DFT results

According to PBEsol, InCuAg$_2$ (P3m1) (pressure: 2.5 GPa) has a theoretical E$_g$ of 0.0 eV.
According to HSE06@PBE, Zn$_4$Se$_3$O (P$\bar{4}$3m) has a theoretical minimum direct band gap of 1.194 eV.
According to SevenNet-l3i5+D3(BJ) (machine-learned potential), WZ aluminium arsenide has a frequency of the lowest Γ-point optical mode (negative values denote imaginary frequencies) of 72.55 cm^-1.
According to PET-OMAD-S (machine-learned potential), NiCu2Zn (P4/mmm) (+3% uniaxial strain along [001]) has a cell volume per atom of 12 A^3/atom. In experiments on unstrained NiCu2Zn (P4/mmm), the volume is 12.01 Å³/atom (diffraction).
According to MACE-MPA-0 (machine-learned potential), GaInNi$_4$ (P$\bar{6}$m2) has a cell volume per atom of 13 A^3/atom.
According to GW (G0W0 from PBEsol), ZrSiC2 (P63mc) (-2.25% uniaxial strain along [0001]) has a theoretical E$_g$ of 1.2 eV.
According to PET-OMAD-S+D3(BJ) (machine-learned potential), In2AlGaO6 (R3, #146) ((0001)-plane biaxial strain: +1.2%) has a cell volume per atom of 11 A^3/atom.
At the r2SCAN level, CoWP (Pnma) (-0.5% uniaxial strain along [010]) shows a largest Co–ligand distance in the first coordination shell of 2.310 angstrom and an average Poisson strain of 0.163 %.
According to LDA, Mo$_3$Si$_5$C$_8$ (P3m1) (under biaxial strain of +2% in the (10$\bar{1}$0) plane) has a mean density of states in a window of roughly ±0.4 eV centred on E$_F$ of 0.394 states/eV per atom, a strain energy E$_s$ of 10.96 meV atom⁻¹ and an avg. in-plane stress (+ = tension) of 8.776 GPa.
According to PBEsol, rock-salt PbSe (Fm-3m) (-1% biaxial strain in the (111) plane) has a cell volume per atom of 28 A^3/atom. Experimentally, unstrained PbSe (Fm-3m) has a volume of 28.71 Å³/atom (diffraction).
At the revTPSS level, MnSbO3 (R3m) (-1% biaxial strain in the (0001) plane) shows a mean density of states in a window of roughly ±0.2 eV centred on E$_F$ of 0.135 states/eV per atom, a spin polarization ratio near the Fermi energy of 100 % and a maximum local spin moment of 3.653 Bohr magnetons.
According to rev-vdW-DF2, PdPtSe$_2$S$_2$ (P$\bar{1}$) (remark: doubtful: the gap is so narrow that the bands may be inverted) has an orientationally averaged effective hole mass (harmonic average) of 0.697 m₀.
According to PBE+D3(BJ), AuBSe$_2$ (P3m1) (under biaxial strain of -1.5% in the (0001) plane) has a cell volume per atom of 19 A^3/atom.
According to PBEsol, ZnTe (F-43m) (+1% biaxial strain in the (001) plane) has a strain energy E$_s$ of 0.718 meV atom⁻¹.
At the SevenNet-0 (machine-learned potential) level, hexagonal close-packed iridium (under biaxial strain of -1% in the (0001) plane) shows a strain energy E$_s$ of 3.241 meV atom⁻¹ and an avg. in-plane stress (+ = tension) of -3.681 GPa.
According to MS2, Ga$_3$PAsSb (Cm) has a formation enthalpy of -0.3 eV/atom.